crystal  space group  case  theory  remark  volume per atom [Å^3/atom]  measured
Rb4AuI2Cl  P-1, triclinic  -  HSE06 hybrid DFT  -  47  -
LaAgSbF  P4/nmm, tetragonal  under uniaxial strain of -3% in the [001] direction  PET-MAD-S 1.6 (machine-learned potential)  -  21  -
Ca2Sc2O5  C2/m, monoclinic  -  r2SCAN meta-GGA  -  13  -
Ag3AuCd2O8  P-1  -3.6% biaxial strain in the (010) plane  r2SCAN meta-GGA  -  12  -
Zr4RhCo  I422  -  N12  -  19  -
In5GaP2As4  P4mm  at 3 GPa  GGA-PBEsol  -  21  -
benchrotrene  P21/m, monoclinic  -  r2SCAN+D3(BJ)  -  11  volume = 11.10 Å³/atom (100 K, diffraction)
NaH6PO6  P212121, orthorhombic  under 7.5 GPa pressure  GGA-PBEsol  -  8  NaH6PO6 (P212121) at ambient pressure: volume = 9.77 Å³/atom (diffraction)
molybdenum(III) sulfide  P21/m, monoclinic  +0.75% (001) biaxial strain  GFN1-xTB (tight binding)  doubtful: it relaxed to a cell whose proportions differ from the given one's by over 8%  19  unstrained Mo2S3 (P21/m): volume = 16.48 Å³/atom (diffraction)
MnPd4CuGa2  P4/mmm  at 6 GPa  PET-OMat-S (machine-learned potential)  -  14  -
CeMn3B2  P6/mmm, hexagonal  -  r2SCAN meta-GGA  doubtful  12  -
ordered Ag2CdSiSe0.5S0.5Te3  P1, triclinic  -  MACE-MPA-0 (machine-learned potential)  -  31  -
PtSn  Pm-3m  -  GGA-PBEsol  -  18  PtSn (P63/mmc): volume = 19.78 Å³/atom (diffraction)
Mg6OsS6O2  I4/mmm, tetragonal  -  HSE06 hybrid DFT  -  17  -
dilithium disulfide  P63/mmc, hexagonal  -  r2SCAN meta-GGA  -  16  -
PdAuBi2  P-3m1  at 2 GPa  HSE06 hybrid DFT  -  24  -
Ta4Co  I4/m  -  GGA-PBEsol  doubtful: it relaxed to a cell whose proportions differ from the given one's by over 8%  16  -
TiPd2  I4/mmm  at 15 GPa  PET-OMAD-S (machine-learned potential)  -  14  -
CrPtF6  P-1  -  HSE06 hybrid DFT  -  13  -
Ba2PdAu3Ga4  P-4m2, tetragonal  -  GGA-PBEsol  -  22  -
Cu2AuInTiSe4  P-42m, tetragonal  -  PET-OMat-S (machine-learned potential)  -  26  -
Na5NpO6  C2/m  +2.25% biaxial strain in the (100) plane  r2SCAN+D3(BJ)+SOC  -  13  unstrained Na5NpO6 (C2/m): volume = 13.07 Å³/atom (298 K, diffraction)
ordered Sn0.8Si0.2C  R3m, rhombohedral  -  rev-vdW-DF2  -  16  -
MgRuCuZn  Pmmm, orthorhombic  +1.2% (001) biaxial strain  GGA-PBEsol  -  14  -
TaCo4Al5  P4/mmm, tetragonal  +1% (001) biaxial strain  r2SCAN meta-GGA  -  12  -
SrBiF5  Immm, orthorhombic  -  GGA-PBEsol  -  21  -
HfMn2Al5  I4/mmm, tetragonal  -  GGA-PBEsol  -  15  -
MgIr2N6  Cmmm  -  r2SCAN meta-GGA  -  11  -
Al8P5Bi3  Amm2  -  GGA-PBEsol  -  24  -
high-temperature trivanadium pentoxide  -  under 2.5 GPa pressure  r2SCAN meta-GGA  -  10  V3O5 (C2/c) at ambient pressure: volume = 10.17 Å³/atom (diffraction)
Sc5InN6  P2/m  -  GGA-PBEsol  -  11  -
TaNb2MoS8  P-6m2, hexagonal  under uniaxial strain of +4.5% in the [1-100] direction  r2SCAN+D3(BJ)  -  20  -